At the HSE12s level, a gallium atom occupying a tin lattice site (next to 3 Ge and 1 Sn) in Sn₅SiGe₆ in P1 (substitution level 1/10) shows a density of states within about 0.4 eV of the Fermi level of 0.137 states/eV per atom.

At the optB88-vdW level, a chlorine atom occupying a sulfur lattice site in 2H-TaS₂ (substitution level 1/16) (remark: doubtful: the cells may differ in a second way, such as a distortion that only some of them made, so their differences needn't come from the stated change) shows a substitution energy of -0.59 eV.

At the WC level, the magnesium yttrium palladium phosphide MgYPd₅P₂ in P4/mmm shows a volume of 15.6 Å³ per atom.

At the HSE06 level, In₃Ga₃PAs₅ in P1 shows a computed band gap of 0.83 eV.

At the r2SCAN+D3(BJ)-ATM level, a chlorine atom occupying a tellurium lattice site (7-fold site) in potassium sodium platinum telluride KNaPtTe₂ in Cmc2₁ (substitution level 1/12) (remark: doubtful: it includes the strain energy of another functional's geometry) shows a substitution energy of -0.11 eV.

According to r²SCAN, a neutral chlorine vacancy in Ba₃In₂O₅Cl₂ in I4/mmm (24-atom supercell) has a mean outward shift of the defect site's first shell of neighbours of -0.015 Å and a largest shift of a host atom of 0.117 Å.

According to LDA, the (110) surface of intermetallic TiCoNiZn in F4̄3m (10.2 Å thick film) has a work function of 4.72 eV.

According to HSE06, the (010) surface of zirconium titanium tantalum nitride Zr₃Ti₂TaN₆ in C2/m (14.0 Å thick film) has a density of states within about 0.2 eV of the Fermi level of 0.331 states/eV per atom.

At the r2SCAN+rVV10 level, the (001) surface of NiSiO₃ in C2/c (7.3 Å thick film) (remark: doubtful: the cells may differ in a second way, such as a distortion that only some of them made, so their differences needn't come from the stated change) shows an ionization energy of 6.25 eV.

At the HSE06 level, the (110) surface of ZrTiO4 in I41md (9.4 Å film) shows a computed band gap of 4.70 eV. As measured, bulk ZrTiO4 (alloy, Pbcn) has a band gap of 3.65 eV (diffuse reflectance at room temperature).

According to PET-OMat-S (machine-learned potential), the (10-10) surface of Nb2FeGa3 in P63/mmc (8.7 Å film) has a surface energy of 1.46 J/m².

At the PBEsol level, Ru2Co4NiPtAl8 in I4/mmm shows a density of 7.682 g/cm³, a mean distance to the nearest neighbour of 2.489 Å, a lattice constant a of 8.157 Å, a lattice constant c of 5.896 Å, a mean distance from Ni to its 8 nearest neighbours of 2.516 Å and a mean distance from Pt to its 8 nearest neighbours of 2.559 Å.